Calculated properties

Within PET-OMAD-S (machine-learned potential), In3Ga3N4As2 (P3m1) (-1% biaxial strain in the (10-10) plane) is found to have a volume per atom of 17 Å³ per atom. Measurements on Pt3Sn (Pm-3m) find a volume of 16.00 Å³/atom (diffraction). Cu3Au-type Pt3Sn was studied in DFT-PBE, where its volume per atom equals 17 Å³ per atom. Within DFT-PBEsol, AsNb6P5 (Imm2) (+2.4% strain applied along the [010] axis) is found to have a volume per atom of 16 Å³ per atom. As measured, CoS2 (Pa-3) at ambient pressure has a volume of 14.16 Å³/atom (295 K, diffraction). pyrite CoS2 (at 4.5 gigapascals) was studied in MACE-MPA-0 (machine-learned potential), where its volume per atom equals 13 Å³ per atom.